Q: What does PET-OMat-S (machine-learned potential) give for Au2Cu [P63/mmc]?
A: The average volume per atom is 16.1 Å³/atom.

Q: What does PET-OMat-S (machine-learned potential) give for Sb2RuFeO6 [R3, rhombohedral]?
A: The average volume per atom is 13.3 Å³/atom.

Task: estimate the PET-OMat-S (machine-learned potential) result for CdPbSeTe [R3m, rhombohedral] (pressurized to 2 GPa).
Answer: average volume per atom 28.2 Å³/atom

Task: estimate the GFN1-xTB (tight binding) result for Ga3PAs2 [P3m1, trigonal].
Answer: average volume per atom 23.5 Å³/atom

Task: estimate the r2SCAN result for W3Ti [C2/m, monoclinic] (under uniaxial strain of -2% in the [010] direction).
Answer: average volume per atom 15.8 Å³/atom

Task: estimate the revPBE result for Sn2Cu3Ag3 [Pm, monoclinic] (-1.5% isotropic strain within the (001) plane).
Answer: average volume per atom 17.4 Å³/atom

Q: What does PBEsol give for CsCl-type CoHf (pressurized to 4 GPa) (remark: not the ground state)?
A: The average volume per atom is 14.7 Å³/atom.
When CoHf (Pm-3m) at ambient pressure is measured, the volume is 15.84 Å³/atom (diffraction).

Q: What does PET-OMat-S (machine-learned potential) give for ZrBi [P63/mmc]?
A: The average volume per atom is 27.1 Å³/atom.
In the lab, ZrBi (Cmcm) shows a volume of 24.80 Å³/atom (293 K, diffraction).

Q: What does PET-OMAD-S (machine-learned potential) give for ZnCd4Mg2Se7 [R3m, rhombohedral] (under uniaxial strain of +3% in the [0001] direction)?
A: The average volume per atom is 27.0 Å³/atom.

Q: What does PET-OMat-S (machine-learned potential) give for AlCu [R-3m] (+1.2% uniaxial strain along [0001])?
A: The average volume per atom is 13.7 Å³/atom.
In experiments on unstrained AlCu (C2/m), the volume is 14.03 Å³/atom (diffraction).

Q: What does PBEsol give for Cd7S5Se2 [I-4m2]?
A: The average volume per atom is 25.8 Å³/atom.

Q: What does GFN1-xTB (tight binding) give for W3TaS8 [Pmm2, orthorhombic] (-2% isotropic strain within the (010) plane)?
A: The average volume per atom is 16.3 Å³/atom.

Task: estimate the rigid-ion Morse (force field) result for ZrSiO4 [F-43m].
Answer: average volume per atom 24.4 Å³/atom
As measured, ZrSiO4 (I41/amd) has a volume of 10.90 Å³/atom (diffraction).

Q: What does PBEsol give for AuCoV2 [P4/mmm, tetragonal]?
A: The average volume per atom is 13.4 Å³/atom.

Q: What does SevenNet-0 (machine-learned potential) give for TiO2 [P3221, trigonal]?
A: The average volume per atom is 20.1 Å³/atom.
As measured, TiO2 (P42/mnm) has a volume of 10.41 Å³/atom (diffraction).

Q: What does PBEsol give for NaCl-type SnAs (pressurized to 1 GPa)?
A: The average volume per atom is 23.0 Å³/atom.

Q: What does SevenNet-0 (machine-learned potential) give for Ni4Pt3IrSi8 [Pm, monoclinic] (under uniaxial strain of -0.8% in the [100] direction)?
A: The average volume per atom is 13.8 Å³/atom.

Q: What does PBE give for GaIn2P3 [I-4m2, tetragonal]?
A: The average volume per atom is 24.5 Å³/atom.

Task: estimate the r2SCAN result for wolframite InTaO4 [P2/c].
Answer: average volume per atom 12.2 Å³/atom
Experimentally, InTaO4 (P2/c) has a volume of 11.98 Å³/atom (diffraction).

Task: estimate the LDA+U result for H2NiO2 [P-3m1, trigonal] (+1.5% isotropic strain within the (0001) plane).
Answer: average volume per atom 7.2 Å³/atom
In the lab, unstrained H2NiO2 (P-3m1) shows a volume of 7.80 Å³/atom (293 K, diffraction).

Q: What does PBEsol give for InGa4YN6 [P3m1]?
A: The average volume per atom is 13.0 Å³/atom.

Task: estimate the PBE result for B2NAs [R3m].
Answer: average volume per atom 9.9 Å³/atom

Task: estimate the SevenNet-l3i5 (machine-learned potential) result for Ga3ScN4 [Pm-3m, cubic].
Answer: average volume per atom 10.4 Å³/atom

Task: estimate the PBEsol result for Al2NbRu3 [P4/mmm].
Answer: average volume per atom 14.0 Å³/atom